crystal & space group & system & measured & theory & result \\
\hline
CsRb3Pd2H8 & P-4 & at 4 GPa & - & HSEsol & theoretical smallest direct gap 4.252 eV \\
trigonal ordered Cs$_{0.5}$K$_{0.5}$GeAs & P3m1, #156 & - & - & r²SCAN & theoretical smallest direct gap 0.543 eV \\
tetragonal Cr$_{2}$HgO$_{4}$ & I4$_{1}$/amd, #141 & -1% biaxial strain in the (100) plane & Cr2HgO4 (Fd-3m): ordered moment 1.74 μB (for Cr, assuming a single magnetic phase, at a low temperature, by neutron diffraction, on a polycrystal) & HISS & theoretical smallest direct gap 4.011 eV; maximum local spin moment 2.492 Bohr magnetons \\
tetragonal KrF$_{2}$ & I4/mmm, #139 & at 4 GPa & - & HSE06+D3(BJ) & theoretical smallest direct gap 5.421 eV \\
monoclinic C$_{10}$F$_{8}$ & P2$_{1}$/c, #14 & +2.4% uniaxial strain along [010] & - & HISS & theoretical smallest direct gap 4.310 eV \\
hexagonal WO$_{3}$ & P6/mmm, #191 & +2% biaxial strain in the (11-20) plane & unstrained WO3 (P21/c): smallest direct gap 3.5 eV (direct optical gap, photoelectrochemical) & DD-RSH-CAM & theoretical smallest direct gap 2.614 eV \\
Sn2SeTe & Pmn21 & +2.4% uniaxial strain along [100], other dimensions held & - & r²SCAN & theoretical smallest direct gap 0.951 eV \\
Zr2HfS2Se4 & P3m1 & - & - & r²SCAN & theoretical smallest direct gap 1.265 eV \\